{"compound": "LuScS2Br2", "system": "sheet", "method": "DFT-r2SCAN", "lattice parameter a [Å]": 3.852, "cell parameter along the b axis [Å]": 5.182, "thickness between the outermost atoms [Å]": 5.961}
{"compound": "CaRhAl11", "space_group": "P-1", "method": "DFT-r2SCAN", "lattice parameter a [Å]": 5.155, "cell parameter along the b axis [Å]": 6.860, "cell length c [Å]": 7.150}
{"compound": "KAuC2", "space_group": "P4/mmm", "method": "DFT-r2SCAN", "lattice parameter a [Å]": 4.252, "cell length c [Å]": 5.193}
{"compound": "Sr2AgGa3Ge4", "space_group": "C222", "system": "Zn on the Ge site (site 1 of 3), sublattice concentration 1/12", "method": "DFT-r2SCAN", "remark": "doubtful: the k-mesh, or the interpolation on it, may be too coarse", "lattice parameter a [Å]": 6.495, "cell parameter along the b axis [Å]": 6.423}
{"compound": "Hf2ZrSnS8", "space_group": "Pm", "method": "r²SCAN+D3(BJ)", "lattice parameter a [Å]": 8.617, "cell parameter along the b axis [Å]": 3.638, "cell length c [Å]": 8.690, "density [g/cm³]": 5.032, "average nearest-neighbor distance [Å]": 2.536, "lattice angle β of the conventional cell [°]": 94.15}
{"compound": "A15 Nb3Ir", "system": "Sn on the Ir site, sublattice concentration 1/8", "method": "DFT-r2SCAN", "lattice parameter a [Å]": 5.167, "average distance from the impurity site to the 12 nearest atoms [Å]": 2.930, "change in cell volume per atom [%]": 1.011}
{"compound": "MgHg2ZnS4", "space_group": "P3m1", "system": "Cu on the Hg site (site 2 of 2), sublattice concentration 1/8", "method": "DFT-r2SCAN", "lattice parameter a [Å]": 3.996, "cell length c [Å]": 13.23, "average distance from the impurity site to the 4 nearest atoms [Å]": 2.294, "change in cell volume per atom [%]": -2.801}
{"compound": "Rb2K2RhO4", "space_group": "C2/m", "system": "Cr on the Rh site, sublattice concentration 1/4", "method": "DFT-r2SCAN", "lattice parameter a [Å]": 9.309, "cell parameter along the b axis [Å]": 6.359, "cell length c [Å]": 6.524, "average distance from the impurity site to the 4 nearest atoms [Å]": 1.703, "change in cell volume per atom [%]": 2.722}
{"compound": "ScPd3Au3", "space_group": "R-3", "method": "DFT-r2SCAN", "lattice parameter a [Å]": 7.548, "cell length c [Å]": 14.12, "density [g/cm³]": 13.66, "average nearest-neighbor distance [Å]": 2.775, "min. internuclear distance [Å]": 2.750}
{"compound": "TiWCN", "space_group": "P3", "system": "vanadium on the Ti site (site 3 of 3), sublattice concentration 1/9", "method": "DFT-r2SCAN", "lattice parameter a [Å]": 5.128, "cell length c [Å]": 5.657, "average distance from the impurity site to the 6 nearest atoms [Å]": 2.093, "change in cell volume per atom [%]": -0.691}
{"compound": "Ti2WMoTe8", "space_group": "Pmm2", "method": "rVV10", "lattice parameter a [Å]": 3.666, "cell parameter along the b axis [Å]": 13.88, "cell length c [Å]": 6.446}
{"compound": "Fe3Al2Si3", "space_group": "P-1", "system": "Mo on the Al site (13-fold site), sublattice concentration 1/8", "method": "DFT-r2SCAN", "remark": "doubtful", "lattice parameter a [Å]": 4.624, "cell parameter along the b axis [Å]": 6.261, "cell length c [Å]": 7.378, "change in cell volume per atom [%]": 1.390}
{"compound": "W3FeB3", "space_group": "Cmcm", "system": "Mo on the W site (15-fold site), sublattice concentration 1/18", "method": "DFT-r2SCAN", "lattice parameter a [Å]": 3.158, "cell parameter along the b axis [Å]": 8.450, "cell length c [Å]": 10.74, "average distance from the impurity site to the 15 nearest atoms [Å]": 2.607, "change in cell volume per atom [%]": -0.019}
{"compound": "D03 Fe3Ga", "space_group": "Fm-3m", "system": "Hg substituting for Ga, 12.5% Hg", "method": "DFT-PBEsol", "lattice parameter a [Å]": 5.703, "average distance from the impurity site to the 8 nearest atoms [Å]": 2.556, "change in cell volume per atom [%]": 2.002}
{"compound": "V2MoAu", "space_group": "P4/mmm", "method": "DFT-r2SCAN", "lattice parameter a [Å]": 3.142, "cell length c [Å]": 6.012, "density [g/cm³]": 11.04, "average nearest-neighbor distance [Å]": 2.646, "min. internuclear distance [Å]": 2.606}
{"compound": "Pt3Al", "space_group": "P4/mbm", "method": "DFT-r2SCAN", "lattice parameter a [Å]": 5.471, "cell length c [Å]": 7.882, "lab value": "a = 5.465, c = 7.804 Å (GaPt3 type, powder XRD with LaB6 standard)"}
{"compound": "CuIn6Bi", "space_group": "P4/mmm", "method": "DFT-r2SCAN", "lattice parameter a [Å]": 4.808, "cell length c [Å]": 8.638, "density [g/cm³]": 7.995, "average nearest-neighbor distance [Å]": 3.158, "average distance from Cu to its 12 nearest neighbors [Å]": 3.186}
{"compound": "Pt5SbSi", "space_group": "P4/mmm", "method": "DFT-r2SCAN", "lattice parameter a [Å]": 3.957, "cell length c [Å]": 7.213, "density [g/cm³]": 16.55, "average nearest-neighbor distance [Å]": 2.548, "average distance from Sb to its 12 nearest neighbors [Å]": 2.888}
{"compound": "TiMo3S2Se6", "space_group": "P3m1", "system": "Cr on the Mo site (site 2 of 3), sublattice concentration 1/12", "method": "r²SCAN+rVV10", "lattice parameter a [Å]": 3.305, "cell length c [Å]": 25.65, "average distance from the impurity site to the 6 nearest atoms [Å]": 2.453, "change in cell volume per atom [%]": -0.450}
{"compound": "Ba2LaRuO6", "space_group": "P-1", "system": "Sr substituting for La, 1 in 4", "method": "DFT-r2SCAN", "remark": "not the ground state", "lattice parameter a [Å]": 6.022, "cell parameter along the b axis [Å]": 6.020, "cell length c [Å]": 6.063, "average distance from the impurity site to the 6 nearest atoms [Å]": 2.398, "change in cell volume per atom [%]": -0.199}
{"compound": "IrB", "space_group": "P63/mmc", "method": "DFT-r2SCAN", "lattice parameter a [Å]": 3.486, "cell length c [Å]": 3.984}
{"compound": "LiFeSn2O6", "space_group": "C2/c", "system": "Ru on the Fe site, sublattice concentration 1/4", "method": "DFT-r2SCAN", "remark": "not the ground state", "lattice parameter a [Å]": 11.47, "cell parameter along the b axis [Å]": 7.659, "cell length c [Å]": 5.952, "average distance from the impurity site to the 6 nearest atoms [Å]": 2.063, "change in cell volume per atom [%]": 0.442}
{"compound": "HfMoGe", "space_group": "P31m", "system": "Zr on the Hf site, sublattice concentration 1/9", "method": "DFT-r2SCAN", "lattice parameter a [Å]": 7.141, "cell length c [Å]": 3.492, "average distance from the impurity site to the 11 nearest atoms [Å]": 2.934, "change in cell volume per atom [%]": 0.238}
{"compound": "CaRh2", "space_group": "Fd-3m", "system": "Mg substituting for Ca, 1 in 8", "method": "DFT-r2SCAN", "lattice parameter a [Å]": 7.483, "average distance from the impurity site to the 16 nearest atoms [Å]": 3.068, "change in cell volume per atom [%]": -1.118}
{"compound": "cubic perovskite BaNbO3", "space_group": "Pm-3m", "system": "Mn substituting for Nb, 12.5% Mn", "method": "DFT-r2SCAN", "lattice parameter a [Å]": 4.106, "average distance from the impurity site to the 6 nearest atoms [Å]": 2.148, "change in cell volume per atom [%]": 0.421}
{"compound": "Ca2AgZn3Sn4", "space_group": "C222", "system": "Ge on the Sn site (site 3 of 3), sublattice concentration 1/12", "method": "DFT-PBEsol", "lattice parameter a [Å]": 6.295, "cell parameter along the b axis [Å]": 6.334, "cell length c [Å]": 11.39, "average distance from the impurity site to the 5 nearest atoms [Å]": 2.547, "change in cell volume per atom [%]": -1.350}
{"compound": "RuIrCu", "system": "(101) film, ca. 10 Å thick", "method": "DFT-PBEsol", "lattice parameter a [Å]": 2.683, "cell parameter along the b axis [Å]": 11.16, "average nearest-neighbor distance [Å]": 2.541, "thickness between the outermost atoms [Å]": 9.242}
{"compound": "γ-InSe", "space_group": "R3m", "system": "Pd substituting for Se (site 1 of 2), 25% Pd", "method": "r²SCAN+rVV10", "lattice parameter a [Å]": 3.953, "cell length c [Å]": 23.77, "average distance from the impurity site to the 3 nearest atoms [Å]": 2.703, "change in cell volume per atom [%]": -8.898}
{"compound": "HgZn2S3", "space_group": "Cm", "method": "DFT-r2SCAN", "lattice parameter a [Å]": 6.826, "cell parameter along the b axis [Å]": 11.79, "cell length c [Å]": 3.903}
{"compound": "TmH3", "space_group": "P63/mmc", "method": "DFT-PBEsol", "lattice parameter a [Å]": 3.561, "cell length c [Å]": 6.403, "lab value": "a = 3.599, c = 6.489 Å (LaF3 type (tysonite))"}
{"compound": "AuCuIn2Sn4", "space_group": "P3m1", "method": "DFT-r2SCAN", "lattice parameter a [Å]": 4.342, "cell length c [Å]": 12.13}
{"compound": "ordered V3W0.5Mo0.5", "space_group": "Amm2", "system": "Mn on the Mo site, sublattice concentration 1/4", "method": "DFT-r2SCAN", "lattice parameter a [Å]": 4.317, "cell parameter along the b axis [Å]": 6.040, "cell length c [Å]": 8.391, "average distance from the impurity site to the 8 nearest atoms [Å]": 2.555, "change in cell volume per atom [%]": -1.204}